crystal; case; experimental value; method; volume [Å3/atom]
rock salt GaN; ε_[001] = +2%, uniaxial; unstrained GaN (P63mc): volume 11.52 Å³/atom (diffraction); rSCAN; 9.5